- LuAlO3 (space group R3c): AM05 calculated band-gap energy 5.15 eV
- wurtzite InAs, (10-10)-oriented surface, 18.7 Å film: PBE0+D3(BJ) calculated band-gap energy 1.57 eV; vs expt.: InAs (wurtzite, P63mc): band gap 0.48 eV (nanostructure, 10 K, polarized photocurrent spectroscopy)
- Li3Al2GaO6 (space group P31m): HSE06@PBE calculated band-gap energy 3.04 eV
- CdZnSSe (space group P3m1), (11-20)-oriented surface, 8.2 Å film: HSE06@PBE calculated band-gap energy 2.79 eV; vs expt.: Cd0.5Zn0.5S0.5Se0.5 (wurtzite, P63mc): band gap 2.45 eV (film, 300 K, optical transmission)
- Mg4ZrGeO8 (space group I-4): PBE0+D3(BJ)-ATM calculated band-gap energy 5.64 eV
- α-quartz SiO2, (0001)-oriented surface, 7.3 Å film: HSE06@PBE calculated band-gap energy 5.52 eV; vs expt.: bulk SiO2 (quartz, P3121): band gap 9.0 eV (approximate)
- α′-Ga2S3 (space group Cc): HSE06@PBE calculated band-gap energy 2.77 eV; vs expt.: band gap 3.2 eV
- δ′-NbN (space group P63/mmc), (11-20) surface, 6.0 Å film: r2SCAN+D3(BJ) calculated band-gap energy 0.00 eV; vs expt.: bulk NbN (Fm-3m): band gap 0 eV (a metal, no gap)
- Ba2YTaO6 (space group Fm-3m), (110) surface, 6.0 Å film: PBEsol calculated band-gap energy 2.32 eV; vs expt.: bulk Ba2YTaO6 (Fm-3m): band gap 4.6 eV (powder, diffuse reflectance)
- wurtzite BN, (11-20)-oriented surface, 7.7 Å film: HSEsol calculated band-gap energy 5.37 eV; vs expt.: bulk BN (phase not stated): band gap 6.4 eV (300 K, indirect)
- HfSiO4 (space group Fmmm): PBEsol calculated band-gap energy 4.35 eV; vs expt.: HfSiO4 (amorphous): band gap 6.0 eV
- ScAg2 (space group I4/mmm): PBEsol calculated band-gap energy 0.00 eV
- MnP-type NiSi: r2SCAN+rVV10 calculated band-gap energy 0.00 eV; vs expt.: band gap 0 eV (a metal, no gap)
- ScInN2 (space group P-4m2): GW (G0W0 from PBE) calculated band-gap energy 1.90 eV
- SnF2 (space group Fm-3m), (111)-oriented surface, 6.7 Å film: HSE06@PBE calculated band-gap energy 4.76 eV
- PbGeSi4N8 (space group Pm): PBE+D3(BJ) calculated band-gap energy 1.72 eV